Simulation summary

Compound; Space group; System; Theory; Result; lab value
In3O4Br; #123; pressure: 16 GPa; DFT-PBEsol; "unit cell dimension a 3.705 Å; c 7.655 Å; calculated density 7.717 g/cm³; average distance from each atom to its closest neighbor 2.209 Å; distance from bromine to the closest atom in its first coordination shell 3.107 Å; longest Br–neighbour distance in the first coordination sphere 3.827 Å"; -
LaSbRu2O6; #146; -; DFT-PBE; "unit cell dimension a 5.720 Å; c 13.15 Å; calculated density 7.472 g/cm³; average distance from each atom to its closest neighbor 2.107 Å"; -
GaSc2N3; #156; -; DFT-PBE; "unit cell dimension a 3.456 Å; c 15.73 Å; calculated density 4.117 g/cm³; average distance from each atom to its closest neighbor 2.036 Å"; -
Sn2SSe; Pmm2; -1.5% uniaxial strain along [001]; DFT-PBE; "unit cell dimension a 4.227 Å; b 5.968 Å; c 4.233 Å; calculated density 5.419 g/cm³; average distance from each atom to its closest neighbor 2.868 Å; distance from tin to the closest atom in its first coordination shell 2.790 Å"; -
FeB3N4; #187; pressure: 0.5 GPa; PBE+D3(BJ); "unit cell dimension a 2.689 Å; c 12.77 Å; calculated density 2.997 g/cm³; average distance from each atom to its closest neighbor 1.552 Å; distance from iron to the closest atom in its first coordination shell 1.552 Å; longest Fe–neighbour distance in the first coordination sphere 1.552 Å"; -
Zn2SSe; R3m; at 2 GPa; DFT-PBEsol; "unit cell dimension a 3.849 Å; c 18.88 Å; calculated density 4.973 g/cm³; average distance from each atom to its closest neighbor 2.328 Å; distance from zinc to the closest atom in its first coordination shell 2.296 Å; longest Zn–neighbour distance in the first coordination sphere 2.418 Å"; -
Ta5WN3; Cm; -1% biaxial strain in the (100) plane; DFT-r2SCAN; "unit cell dimension a 5.308 Å; b 9.018 Å; c 4.887 Å; calculated density 16.05 g/cm³; average distance from each atom to its closest neighbor 2.118 Å; distance from nitrogen to the closest atom in its first coordination shell 2.084 Å"; -
rhombohedral V2O3; -; -; DFT-PBE; "unit cell dimension a 4.909 Å; c 14.16 Å; calculated density 5.051 g/cm³; average distance from each atom to its closest neighbor 1.971 Å; distance from oxygen to the closest atom in its first coordination shell 1.971 Å; longest O–neighbour distance in the first coordination sphere 2.047 Å"; a = 4.952, c = 14.002 Å (diffraction at ambient pressure), density 4.87 g/cm³ (corundum, given as specific gravity)
WTiV2O8; P2/m; at 4 GPa; DFT-PBE; "unit cell dimension a 4.662 Å; b 2.889 Å; c 9.322 Å; calculated density 6.105 g/cm³; average distance from each atom to its closest neighbor 1.930 Å; distance from vanadium to the closest atom in its first coordination shell 1.898 Å"; -
Ag3Sb; Pmm2; +1% biaxial strain in the (001) plane; DFT-PBEsol; "unit cell dimension a 3.184 Å; b 4.730 Å; c 5.040 Å; calculated density 9.742 g/cm³; average distance from each atom to its closest neighbor 2.908 Å; distance from antimony to the closest atom in its first coordination shell 2.944 Å"; "Ag3Sb (Pmm2): a = 3.008, b = 4.828, c = 5.214 Å (on the paper's own axes); Ag3Sb (dyscrasite, Pmm2): density 9.712 g/cm³ (measured on natural mineral)"
WMo2N3; #36; pressure: 5 GPa; DFT-r2SCAN; "unit cell dimension a 2.830 Å; b 14.74 Å; c 5.702 Å; calculated density 11.66 g/cm³; average distance from each atom to its closest neighbor 2.158 Å; distance from nitrogen to the closest atom in its first coordination shell 2.145 Å"; -
Sr2HfZrN4; #12; +4.5% strain applied along the [100] axis; DFT-PBEsol; "unit cell dimension a 12.43 Å; b 3.308 Å; c 5.752 Å; calculated density 7.149 g/cm³; average distance from each atom to its closest neighbor 2.342 Å; distance from hafnium to the closest atom in its first coordination shell 2.245 Å"; -
Dy2IrNi; #225; -; DFT-PBEsol; "unit cell dimension a 6.674 Å; calculated density 12.87 g/cm³; average distance from each atom to its closest neighbor 2.890 Å; distance from nickel to the closest atom in its first coordination shell 2.890 Å; longest Ni–neighbour distance in the first coordination sphere 2.890 Å"; -
spinel ZnCr2S4; Fd-3m; -; DFT-PBE; "unit cell dimension a 10.03 Å; calculated density 3.913 g/cm³; average distance from each atom to its closest neighbor 2.370 Å; distance from chromium to the closest atom in its first coordination shell 2.408 Å; longest Cr–neighbour distance in the first coordination sphere 2.408 Å"; a = 9.986 Å (spinel), density 4.04 g/cm³ (kalininite)
SrPbHf2O6; #25; under biaxial strain of +1.5% in the (001) plane; DFT-PBE; "unit cell dimension a 4.203 Å; b 8.424 Å; c 4.144 Å; calculated density 8.463 g/cm³; average distance from each atom to its closest neighbor 2.185 Å; distance from strontium to the closest atom in its first coordination shell 2.782 Å"; -
Li4SnSiP4; #38; pressure: 3 GPa; DFT-PBEsol; "unit cell dimension a 9.981 Å; b 3.154 Å; c 10.71 Å; calculated density 2.939 g/cm³; average distance from each atom to its closest neighbor 2.368 Å; distance from lithium to the closest atom in its first coordination shell 2.341 Å"; -
GeSSe; #156; -; PBE+D3(BJ); "unit cell dimension a 3.510 Å; c 5.837 Å; calculated density 4.896 g/cm³; average distance from each atom to its closest neighbor 2.480 Å"; GeSSe (β): density 3.6 g/cm³ (after shock compression)
Nb2WMoO8; C2/m; +2.4% biaxial strain in the (100) plane; DFT-PBE; "unit cell dimension a 9.645 Å; b 5.783 Å; c 5.092 Å; calculated density 6.942 g/cm³; average distance from each atom to its closest neighbor 2.018 Å; distance from molybdenum to the closest atom in its first coordination shell 2.023 Å"; -
HfTi3O8; #21; pressure: 8 GPa; DFT-PBEsol; "unit cell dimension a 5.379 Å; b 9.567 Å; c 5.388 Å; calculated density 5.391 g/cm³; average distance from each atom to its closest neighbor 1.920 Å; distance from oxygen to the closest atom in its first coordination shell 1.891 Å"; -
LaNiAl2; #65; -; DFT-PBEsol; "unit cell dimension a 4.270 Å; b 17.71 Å; c 4.195 Å; calculated density 5.269 g/cm³; average distance from each atom to its closest neighbor 2.626 Å; distance from nickel to the closest atom in its first coordination shell 2.411 Å"; -
GeSiO4; #65; -0.75% strain applied along the [100] axis; DFT-PBEsol; "unit cell dimension a 6.017 Å; b 6.125 Å; c 2.793 Å; calculated density 5.315 g/cm³; average distance from each atom to its closest neighbor 1.803 Å; distance from silicon to the closest atom in its first coordination shell 1.785 Å"; -
Pb6S5Se; #12; under biaxial strain of +1.5% in the (100) plane; DFT-PBEsol; "unit cell dimension a 13.16 Å; b 6.025 Å; c 8.525 Å; calculated density 7.699 g/cm³; average distance from each atom to its closest neighbor 2.955 Å; distance from sulfur to the closest atom in its first coordination shell 2.937 Å"; -
YSc6N7; #166; -; DFT-PBEsol; "unit cell dimension a 3.203 Å; c 54.92 Å; calculated density 4.663 g/cm³; average distance from each atom to its closest neighbor 2.258 Å; distance from yttrium to the closest atom in its first coordination shell 2.350 Å; longest Y–neighbour distance in the first coordination sphere 2.350 Å"; -
Si7C6Ge; #160; pressure: 4 GPa; rev-vdW-DF2; "unit cell dimension a 3.047 Å; c 61.08 Å; calculated density 3.462 g/cm³; average distance from each atom to its closest neighbor 1.916 Å; distance from germanium to the closest atom in its first coordination shell 2.481 Å; longest Ge–neighbour distance in the first coordination sphere 2.481 Å"; -
spherocobaltite (CoCO3); -; spin-unpolarized; DFT-PBE; "unit cell dimension a 4.554 Å; c 14.58 Å; calculated density 4.525 g/cm³; average distance from each atom to its closest neighbor 1.450 Å"; "CoCO3 (calcite type (cobalticalcite), R-3c): a = 4.658, c = 14.958 Å (299 K, X-ray diffraction); CoCO3 (sphaerocobaltite, R-3c): density 4.13 g/cm³"
Ag2MnVF7; #74; -; PBE+U; "unit cell dimension a 7.656 Å; b 10.84 Å; c 7.871 Å"; -
In6PAs4Sb; #156; -1.2% strain applied along the [0001] axis; DFT-PBE; "unit cell dimension a 4.410 Å; c 21.33 Å; calculated density 5.276 g/cm³; average distance from each atom to its closest neighbor 2.657 Å; distance from arsenic to the closest atom in its first coordination shell 2.648 Å; longest As–neighbour distance in the first coordination sphere 2.686 Å"; -
Zr3Ni3Sb4; I-43d; at 5 GPa; DFT-r2SCAN; "unit cell dimension a 8.985 Å; calculated density 8.579 g/cm³; average distance from each atom to its closest neighbor 2.580 Å; distance from zirconium to the closest atom in its first coordination shell 2.751 Å; longest Zr–neighbour distance in the first coordination sphere 3.121 Å; relative volume change -3.520 %"; Zr3Ni3Sb4 (I-43d) at ambient pressure: a = 9.062 Å (295 K, diffraction)
KScCd2F8; #8; -0.75% strain applied along the [010] axis; DFT-PBE; "unit cell dimension a 17.58 Å; b 4.093 Å; c 6.603 Å; calculated density 3.265 g/cm³; average distance from each atom to its closest neighbor 2.103 Å; distance from scandium to the closest atom in its first coordination shell 1.931 Å"; -
InGa2Sb3; #44; pressure: 1 GPa; DFT-PBEsol; "unit cell dimension a 4.386 Å; b 13.16 Å; c 6.209 Å; calculated density 5.740 g/cm³; average distance from each atom to its closest neighbor 2.655 Å; average of the 4 shortest interatomic distances from the Sb site 2.689 Å"; -
Sr2TiSnO6; #123; -; DFT-PBE; "unit cell dimension a 5.687 Å; c 4.041 Å; calculated density 5.561 g/cm³; average distance from each atom to its closest neighbor 2.155 Å; distance from tin to the closest atom in its first coordination shell 2.021 Å; longest Sn–neighbour distance in the first coordination sphere 2.062 Å"; -
TiW; P4/mmm; -; DFT-PBE; "unit cell dimension a 2.685 Å; c 4.587 Å; calculated density 11.64 g/cm³; average distance from each atom to its closest neighbor 2.685 Å; minimum pair distance r_min around W sites 2.685 Å"; -